Cu2CoI4 in Fmm2, (001) in-plane biaxial strain of +2.25% | DFT-r2SCAN (remark: doubtful: two programs disagree under PBEsol) | 50th-percentile optical transition energy 5.400 eV
Co2Ni2CuAl5 in P2/m | DFT-PBEsol | mean density of states in a window of roughly ±0.2 eV centred on E_F 0.496 states/eV per atom
IrCo3 in Pm-3m | DFT-PBEsol | average band velocity magnitude at E_F 2.800 10⁵ m/s | maximum local spin moment 1.702 μB
RaSr2PdO5 in Immm, -1.6% [010] uniaxial strain | DFT-r2SCAN | mean density of states in a window of roughly ±0.2 eV centred on E_F 0.233 states/eV per atom | energy relative to the unstrained structure 2.246 meV per atom | applied uniaxial stress (σ > 0 for tension) -2.751 GPa
Na2LaScTe4 in P2/m | DFT-PBEsol | ΔE_f -1.24 eV per atom
CaTiSiGeO7 in P1, at the lattice parameters of CaZrSiGeO7 | DFT-HSE06 | calculated minimum direct band gap 4.486 eV
Ta2MnIn in P4/mmm | DFT-PBEsol | bulk modulus 174 GPa
La5CoSn in P4/mmm, -3.6% biaxial strain parallel to (001), zero out-of-plane strain | DFT-r2SCAN | calculated E_g 0.00 eV
HfTiZr4Si4 in P4/m, +2% biaxial strain in the (001) plane, other dimensions held | rev-vdW-DF2 | mean density of states in a window of roughly ±0.2 eV centred on E_F 0.916 states/eV per atom
ordered GaTe0.5S0.5 in P4/mmm, under 4 GPa pressure | DFT-r2SCAN | calculated E_g 0.00 eV
FeSn2 in Fddd | DFT-HSE06 | magnetic moment per atom 0.85 μ_B/atom
SrPbW2Se8 in I-4 | AK13 | orientationally averaged effective hole mass (harmonic average) 1.287 m_0
Ru3CoPt2Ni2 in Pmmm | TM (remark: doubtful: it includes the strain energy of another functional's geometry) | ΔE_f 0.09 eV per atom
BN in Fmm2, +1.5% shear deformation between [100] and [010] | HSE06+BSE (remark: doubtful: the k-points may have missed a band edge, or a crossing of bands) | lowest direct exciton binding energy 0.733 eV [measured: unstrained BN (hBN, P63/mmc): exciton binding energy = 149 meV (single crystal, optical absorption and cathodoluminescence)]
RbCrS2O8 in P-3, +3.6% shear strain between [0001] and [1-100] | DFT-HSE06 | calculated E_g 4.94 eV
ordered Cs0.5K0.5IO3 in Pm | MACE-MPA-0+D3(BJ) (machine-learned potential) | atomic volume 19.3 Å³/atom
ordered ZrSe1.6Te0.4 in P3m1, -3% biaxial strain parallel to (0001), zero out-of-plane strain | r2SCAN+rVV10 | mean density of states in a window of roughly ±0.4 eV centred on E_F 0.198 states/eV per atom | energy relative to the unstrained structure 20.66 meV per atom | mean in-plane stress (negative in compression) -4.096 GPa
WCo4Al5 in P4/mmm | DFT-HSE06 (remark: doubtful: the cells may be in different spin or electronic states, so their differences needn't come from the stated change) | mean density of states in a window of roughly ±0.2 eV centred on E_F 0.169 states/eV per atom
CdPb4S5 in I4/mmm, +1% [100] uniaxial strain | DFT-r2SCAN | orientationally averaged effective hole mass (harmonic average) 0.259 m_0 | energy relative to the unstrained structure 0.458 meV per atom | applied uniaxial stress (σ > 0 for tension) 0.618 GPa
CaZn7O8 in P3m1 | MACE-MPA-0+D3(BJ) (machine-learned potential) | elastic stiffness c44 28.96 GPa | isotropic Poisson ratio (VRH) 0.386 | longitudinal sound velocity v_l (polycrystalline) 5.694 km s⁻¹ | transverse wave speed c_T in a polycrystalline solid 2.458 km s⁻¹ | Debye characteristic temperature from elastic data 354.2 K
YMnNiGe2 in I-4m2 | PET-OMat-S (machine-learned potential) | softest optical mode frequency at q = 0 (negative if unstable) 99.37 1/cm
Li4CuBr5 in R3m, -1% [11-20] uniaxial strain | DFT-PBEsol | electron effective mass m* 0.33 m_0
U2Ir2Sn in P4/mbm | DFT-PBEsol | atomic volume 20.1 Å³/atom
WOS in P4/nmm | DFT-r2SCAN | atomic volume 14.4 Å³/atom
Ruddlesden-Popper Sr2SnO4 in I4/mmm, -2% uniaxial strain along [110] | DFT-r2SCAN | calculated E_g 3.61 eV [measured: unstrained Sr2SnO4 (Cmce): optical gap = 4.6 eV (roughly, at an unstated temperature, by optical absorption)]
Co7Al in Fm-3m, (001) in-plane biaxial strain of +0.8% | v2-sregTM | magnetic moment per atom 1.35 μ_B/atom
NbMoSe4 in P-3m1, +1.5% [11-20] uniaxial strain | TM | mean density of states in a window of roughly ±0.4 eV centred on E_F 0.396 states/eV per atom
KAlTe2 in P42/m, +3% biaxial strain in the (001) plane | DFT-r2SCAN | orientationally averaged effective hole mass (harmonic average) 1.006 m_0 | energy relative to the unstrained structure 3.020 meV per atom | mean in-plane stress (negative in compression) 0.325 GPa
MgBe3Se4 in P-43m, (001) in-plane biaxial strain of +3% | rSCAN | atomic volume 19.9 Å³/atom
anti-Ruddlesden–Popper Ca4Bi2O | GLLB-SC | orientationally averaged effective hole mass (harmonic average) 0.253 m_0
Ba2BiNbO6 in P-1 | DFT-r2SCAN (remark: doubtful) | orientationally averaged effective hole mass (harmonic average) 0.397 m_0
IrCoCu2Al6 in P-3m1, ordered P-3m1 structure with 33% unlike-atom pairs | DFT-PBEsol | atomic volume 14.5 Å³/atom